[DFT (r2SCAN)] Ru2PtNiAl4 in P4mm: lattice constant a = 3.016 Å, lattice constant c = 11.58 Å, density = 8.886 g/cm³, mean distance to the nearest neighbour = 2.534 Å
[DFT (PBEsol)] MnCo2Sn in Fm-3m: lattice constant a = 5.901 Å, density = 9.425 g/cm³, mean distance to the nearest neighbour = 2.555 Å, shortest distance from Co to its first shell of neighbours = 2.555 Å, longest distance from Co to its first shell of neighbours = 2.555 Å [observed: a = 5.987 Å (polycrystal, X-ray diffraction)]
[DFT (r2SCAN)] V2PdSi2 in P4/mbm, -2.25% biaxial strain parallel to (001): lattice constant a = 6.116 Å, lattice constant c = 3.504 Å, density = 6.701 g/cm³, mean distance to the nearest neighbour = 2.378 Å, shortest distance from Pd to its first shell of neighbours = 2.391 Å, longest distance from Pd to its first shell of neighbours = 2.391 Å
[rev-vdW-DF2] WVS2Te2 in P-6m2, FM spin arrangement: lattice constant a = 3.345 Å, lattice constant c = 12.79 Å, density = 7.425 g/cm³, mean distance to the nearest neighbour = 2.562 Å
[DFT (r2SCAN)] B6P5As in Cm: lattice constant a = 16.81 Å, lattice constant b = 3.235 Å, lattice constant c = 5.603 Å, density = 3.407 g/cm³, mean distance to the nearest neighbour = 1.964 Å, β of the conventional cell = 109.5 °
[DFT (PBEsol)] La6YSe8 in Fm-3m: lattice constant a = 11.97 Å, density = 6.013 g/cm³, mean distance to the nearest neighbour = 2.947 Å
[DFT (PBEsol)] Fe14AlSn in Cmmm: lattice constant a = 5.817 Å, lattice constant b = 7.989 Å, lattice constant c = 7.970 Å, density = 8.317 g/cm³, mean distance to the nearest neighbour = 2.425 Å, shortest distance from Al to its first shell of neighbours = 2.471 Å
[r2SCAN+rVV10] SrGe2I6 in C2/m, -2% biaxial strain parallel to (001): lattice constant a = 18.24 Å, lattice constant b = 4.292 Å, lattice constant c = 9.064 Å, density = 4.748 g/cm³, mean distance to the nearest neighbour = 3.024 Å, shortest distance from I to its first shell of neighbours = 2.960 Å
[r2SCAN+D3(BJ)] Sb3Ga3N5As in P3m1, at 2 GPa: lattice constant a = 3.228 Å, lattice constant c = 22.13 Å, density = 5.984 g/cm³, mean distance to the nearest neighbour = 2.039 Å, shortest distance from Ga to its first shell of neighbours = 1.868 Å, longest distance from Ga to its first shell of neighbours = 1.881 Å
[DFT (PBEsol)] MnFeCo20Ni2 in Amm2 (remark: doubtful): lattice constant a = 11.89 Å, lattice constant b = 4.914 Å, lattice constant c = 8.519 Å, density = 9.384 g/cm³, mean distance to the nearest neighbour = 2.427 Å
[DFT (r2SCAN)] Hf3Ge2 in P4/mbm, at 10 GPa: lattice constant a = 6.995 Å, lattice constant c = 3.597 Å, density = 12.84 g/cm³, mean distance to the nearest neighbour = 2.642 Å, shortest distance from Ge to its first shell of neighbours = 2.564 Å, longest distance from Ge to its first shell of neighbours = 2.782 Å [observed: Hf3Ge2 (U3Si2 type, P4/mbm) at ambient pressure: a = 7.06, c = 3.72 Å]
[DFT (r2SCAN)] BaIn6Sn2 in P4/mmm (remark: doubtful: the k-mesh, or the interpolation on it, may be too coarse): lattice constant a = 4.806 Å, lattice constant c = 11.51 Å
[DFT (r2SCAN)] Ga6AlAsSb6 in R3m, -2% biaxial strain parallel to (0001): lattice constant a = 4.215 Å, lattice constant c = 74.37 Å, density = 5.446 g/cm³, mean distance to the nearest neighbour = 2.584 Å, shortest distance from As to its first shell of neighbours = 2.458 Å, longest distance from As to its first shell of neighbours = 2.544 Å
[r2SCAN+D3(BJ)] Mo2NbSnS8 in Amm2, -0.8% uniaxial deformation along [001]: lattice constant a = 12.16 Å, lattice constant b = 6.802 Å, lattice constant c = 11.38 Å, density = 4.656 g/cm³, mean distance to the nearest neighbour = 2.437 Å, shortest distance from Sn to its first shell of neighbours = 2.547 Å
[DFT (PBEsol)] LiCrS2 in C2/m, at 6 GPa: lattice constant a = 5.679 Å, lattice constant b = 3.373 Å, lattice constant c = 5.767 Å, density = 3.700 g/cm³, mean distance to the nearest neighbour = 2.369 Å [observed: LiCrS2 (ordered NiAs type, P-3m1) at ambient pressure: density 3.26 g/cm³ (X-ray density, X-ray diffraction)]
[hybrid DFT (HSE06)] SrAg2SnS3Se in P1: lattice constant a = 6.375 Å, lattice constant b = 6.416 Å, lattice constant c = 6.405 Å, density = 4.926 g/cm³, mean distance to the nearest neighbour = 2.526 Å, shortest distance from Sr to its first shell of neighbours = 3.161 Å
[DFT (r2SCAN)] Nb6Cr in C2/m, +1% biaxial strain parallel to (010): lattice constant a = 10.34 Å, lattice constant b = 3.195 Å, lattice constant c = 7.381 Å, density = 8.410 g/cm³, mean distance to the nearest neighbour = 2.732 Å, shortest distance from Nb to its first shell of neighbours = 2.693 Å
[r2SCAN+rVV10] Ge3Si3C4 in R3m, at 2 GPa: lattice constant a = 2.901 Å, lattice constant c = 52.57 Å, density = 4.554 g/cm³, mean distance to the nearest neighbour = 1.969 Å, shortest distance from C to its first shell of neighbours = 1.746 Å, longest distance from C to its first shell of neighbours = 1.973 Å
[DFT (r2SCAN)] Ag7Ga2 in P-3m1, -1% uniaxial deformation along [0001]: lattice constant a = 4.592 Å, lattice constant c = 8.381 Å, density = 9.708 g/cm³, mean distance to the nearest neighbour = 2.738 Å, shortest distance from Ag to its first shell of neighbours = 2.709 Å, longest distance from Ag to its first shell of neighbours = 3.419 Å
[DFT (r2SCAN)] BaAu2 in P6/mmm: lattice constant a = 4.834 Å, lattice constant c = 4.209 Å, density = 10.36 g/cm³, mean distance to the nearest neighbour = 3.026 Å [observed: a = 4.804, c = 4.119 Å]
[DFT (r2SCAN)] Pt2ZnGe2 in P-3m1, at 8 GPa: lattice constant a = 4.246 Å, lattice constant c = 5.109 Å, density = 12.50 g/cm³, mean distance to the nearest neighbour = 2.504 Å, shortest distance from Pt to its first shell of neighbours = 2.472 Å, longest distance from Pt to its first shell of neighbours = 2.637 Å
[DFT (PBEsol)] LiCrO2 in C2/m, +0.75% biaxial strain in the (001) plane: lattice constant a = 4.890 Å, lattice constant b = 2.927 Å, lattice constant c = 5.060 Å, density = 4.408 g/cm³, mean distance to the nearest neighbour = 2.006 Å, shortest distance from O to its first shell of neighbours = 1.987 Å
[DFT (PBEsol)] InGaCrAlO6 in R3, spins parallel: lattice constant a = 5.076 Å, lattice constant c = 13.42 Å, density = 5.981 g/cm³, mean distance to the nearest neighbour = 1.940 Å
[DFT (PBEsol)] MnCrB4 in P6/mmm: lattice constant a = 2.958 Å, lattice constant c = 11.66 Å, density = 5.643 g/cm³, mean distance to the nearest neighbour = 1.885 Å
[DFT (r2SCAN)] Ge3Sn8C in P3m1, +1.5% biaxial strain parallel to (0001): lattice constant a = 4.387 Å, lattice constant c = 21.24 Å, density = 5.534 g/cm³, mean distance to the nearest neighbour = 2.572 Å, shortest distance from Sn to its first shell of neighbours = 2.595 Å, longest distance from Sn to its first shell of neighbours = 2.839 Å
[DFT (PBEsol)] Fe2RuNi2Cu in C2, magnetic configuration: parallel: lattice constant a = 4.346 Å, lattice constant b = 7.528 Å, lattice constant c = 4.367 Å, density = 9.709 g/cm³, mean distance to the nearest neighbour = 2.485 Å
[r2SCAN+D3(BJ)] VMoS2Se2 in R3m: lattice constant a = 3.243 Å, lattice constant c = 37.38 Å, density = 5.399 g/cm³, mean distance to the nearest neighbour = 2.420 Å, shortest distance from S to its first shell of neighbours = 2.349 Å, longest distance from S to its first shell of neighbours = 2.407 Å
[DFT (r2SCAN)] Sc8SnP6 in R-3, at 1.5 GPa: lattice constant a = 6.504 Å, lattice constant c = 26.10 Å, density = 3.460 g/cm³, mean distance to the nearest neighbour = 2.583 Å, mean distance from the Sn site to its 6 nearest neighbours = 2.755 Å
[DFT (PBEsol)] Na4NiPtSe4 in Cm: lattice constant a = 10.75 Å, lattice constant b = 3.599 Å, lattice constant c = 11.22 Å, density = 5.064 g/cm³, mean distance to the nearest neighbour = 2.621 Å, β of the conventional cell = 90.04 °
[DFT (r2SCAN)] stannite Cu2CdSnSe4: lattice constant a = 5.856 Å, lattice constant c = 11.47 Å, density = 5.691 g/cm³, mean distance to the nearest neighbour = 2.473 Å, shortest distance from Sn to its first shell of neighbours = 2.584 Å, longest distance from Sn to its first shell of neighbours = 2.584 Å [observed: a = 5.832 Å (tetragonal), density 5.77 g/cm³ (tetragonal)]
[DFT (r2SCAN)] Pt4In in Imma: lattice constant a = 4.175 Å, lattice constant b = 5.569 Å, lattice constant c = 14.02 Å, density = 18.23 g/cm³, mean distance to the nearest neighbour = 2.709 Å
[DFT (r2SCAN)] MgLa2CoC in P4/mmm: lattice constant a = 5.481 Å, lattice constant c = 3.651 Å, density = 5.648 g/cm³, mean distance to the nearest neighbour = 2.485 Å, shortest distance from Mg to its first shell of neighbours = 3.293 Å, longest distance from Mg to its first shell of neighbours = 4.284 Å